GW (G0W0 from PBE) predicts that Hf2TiO6 (P-3m1) has a calculated direct gap E_g,dir of 3.587 eV.
GW (G0W0 from PBE) predicts that TiO2 (P42/nmc) (on the lattice of HfO2) has a calculated direct gap E_g,dir of 3.192 eV. Measurements on unstrained TiO2 (anatase, I41/amd) find a smallest direct gap of 3.98 eV (experiment quoted from earlier work).
LDA predicts that zinc silicon nitride (#160) has a calculated direct gap E_g,dir of 0.846 eV.
GW (G0W0 from PBE) predicts that zinc-blende gallium monoarsenide (#216) (-1.2% biaxial strain in the (110) plane) has a calculated direct gap E_g,dir of 1.031 eV. Experimentally, unstrained GaAs (F-43m) has a band gap of 1.42 eV (300 K, bulk).